According to LAK, paramelaconite (Cu4O3) (remark: in its own antiferromagnetic order) has a net magnetic moment μ of 0.0 μB/atom.

According to revPBE, gamma-CuI (F-43m) has a volume per atom of 29 Å³ per atom. Experiment gives CuI (F-43m) a volume of 29.08 Å³/atom (diffraction).

According to revPBE+D3, Tl4PbTe3 (I4/mcm, tetragonal) has a volume per atom of 32 Å³ per atom. As measured, it has a volume of 31.96 Å³/atom (diffraction).

At the r2SCAN+rVV10 level, zvyagintsevite (Pd3Pb) shows an energy of cohesion of 4.44 eV atom⁻¹.

According to optB88-vdW, SbSBr (Pnma) has a cell length a of 8.344 Å, a unit-cell parameter b of 3.984 Å and a cell parameter along the c axis of 9.873 Å. In experiments on it, a = 8.26, b = 3.97, c = 9.79 Å (diffraction, on the paper's own axes).

According to MS2, La2ZrS5 (Pnma, orthorhombic) has a cell length a of 11.480 Å, a unit-cell parameter b of 8.227 Å and a cell parameter along the c axis of 7.397 Å. When it is measured, a = 11.478, b = 8.201, c = 7.38 Å (100 K, diffraction, on the paper's own axes).

At the DFT-HSE06 level, LiOH (P4/nmm) shows a calculated lowest direct bandgap of 5.82 eV.

According to revTPSS, vanadium(III) chloride (R-3, rhombohedral) (remark: it relaxed far from the starting structure) has a cell length a of 6.139 Å and a cell parameter along the c axis of 22.193 Å. In experiments on it, a = 6.02, c = 17.38 Å (DO5).